First-principles data

As measured, GaRu (Pm-3m) at ambient pressure has a volume of 13.64 Å³/atom (diffraction). Calculations on B2 GaRu (space group Pm3̄m, #221) (P = 1.5 GPa) with GGA-PBEsol yield a mean atomic volume of 13 A^3/atom. Experimentally, PbTe (Fm-3m) has a volume of 33.61 Å³/atom (298 K, diffraction). With GFN1-xTB (tight binding), we obtain for rock-salt PbTe (space group Fm-3m) a mean atomic volume of 30 A^3/atom. Experiment gives LuPO4 (I41/amd) at ambient pressure a volume of 11.44 Å³/atom (298 K, diffraction). With GGA-PBEsol, we obtain for zircon-type lutetium phosphate (space group I4₁/amd, #141) (P = 12 GPa) a mean atomic volume of 11 A^3/atom. Calculations on AgHF₂ (silver bifluoride) (space group R3̄m, #166) with GGA-PBEsol yield a mean atomic volume of 14 A^3/atom. Experiment gives Li (P63/mmc) a volume of 21.34 Å³/atom (78 K, diffraction). With MEAM (force field), we obtain for hexagonal close-packed lithium a mean atomic volume of 21 A^3/atom. With GGA-PBE, we obtain for Al₂IrTi (space group I4̄m2, #119) a mean atomic volume of 15 A^3/atom. With GGA-PBEsol, we obtain for ScGaAlN3 (space group I4mm) a mean atomic volume of 10 A^3/atom. Calculations on BaLi (space group Pm-3m) with revPBE+D3(BJ) yield a mean atomic volume of 41 A^3/atom.